Ba2GeSe4 (Ama2), -0.8% biaxial strain in the (001) plane | PET-OMAD-S (machine-learned potential) | volume: 31.1 Å³/atom; vs measured: unstrained Ba2GeSe4 (P21/m): volume 30.72 Å³/atom (diffraction)
AlB2Sb3 (P3m1) | LDA | volume: 20.6 Å³/atom
β-Al2TiO5, [010] axis strained uniaxially by -1.2% | MACE-MPA-0 (machine-learned potential) | volume: 10.4 Å³/atom
trigonal AgSnGaF6 (P3) | PBEsol+D3(BJ) (remark: doubtful: this method may have relaxed the cell to another structure than the given one) | volume: 12.4 Å³/atom
monoclinic Sc4TiVCo6 (C2/m) | PET-OMat-S (machine-learned potential) | volume: 14.4 Å³/atom
half-Heusler LiCaP (F-43m) | LDA | volume: 21.5 Å³/atom
tetragonal TaPd (P4/mmm) | r²SCAN | volume: 16.0 Å³/atom
tetragonal BaSrW2O8 (I-4) | PBEsol | volume: 15.4 Å³/atom
rhombohedral Zr2Cr3Ir (R-3m) | r²SCAN+rVV10 | volume: 15.2 Å³/atom
triclinic Zn2SnSiAsP3 (P1) | MACE-MPA-0 (machine-learned potential) | volume: 22.1 Å³/atom
Li3NbSe3Te (R3m) | WC | volume: 31.7 Å³/atom
TaCu (P4/nmm) | PBEsol | volume: 14.8 Å³/atom
hexagonal SiSe2 (P6322) | PBEsol | volume: 33.4 Å³/atom; vs measured: SiSe2 (Ibam): volume 28.25 Å³/atom (diffraction)
trigonal InGa4BP6 (P3m1) | PBEsol | volume: 19.5 Å³/atom
CdI2-type SiS2 | optB88-vdW | volume: 18.4 Å³/atom; vs measured: SiS2 (I-42d): volume 21.34 Å³/atom (diffraction)
rhombohedral MgCN2 (R-3m), ε_biax = +2% in the (11-20) plane | PET-MAD-S 1.6 (machine-learned potential) | volume: 11.2 Å³/atom